According to r2SCAN+U, SrCa3Ni4(SO4)8 in C2 has an average volume per atom of 12.3 Å3/atom.
According to HSE06, chalcopyrite BeSnAs2 in I-42d has a calculated minimum vertical gap between the valence and conduction bands of 1.51 eV and a bandgap calculated with spin–orbit coupling (SOC) of 1.19 eV.
At the the study of adsorption in HSE06 (starting from r2SCAN's structures) level, WC-type zirconium monotelluride (10-10) shows a HSE06 ΔE_ads(H) of -1.14 eV.
At the r2SCAN+rVV10 level, the (11-20) surface of Zn5SeS4 in R3m shows a surface energy of 0.64 J/m^2.
At the HSE06 level, beta-zinc diphosphide shows a calculated minimum vertical gap between the valence and conduction bands of 1.45 eV. Measurements on it find a band gap of 1.6 eV (beta, monoclinic, exciton optical spectroscopy).
According to r²SCAN, LiZrSb in P4/nmm has a K0 of 74 GPa.
According to r²SCAN, Fe13Ge2 in C2/m has a largest site-resolved magnetic moment of 2.78 μB, a magnetisation μ0M of 2.18 T, an abs(P(EF)) of 28 % and a FM stabilisation energy against the most favourable competing order of 80 meV per magnetic atom.
According to DD-RSH-CAM with spin-orbit coupling, Ag2SnSeS2 in Cmc21 has a calculated band gap of 1.34 eV.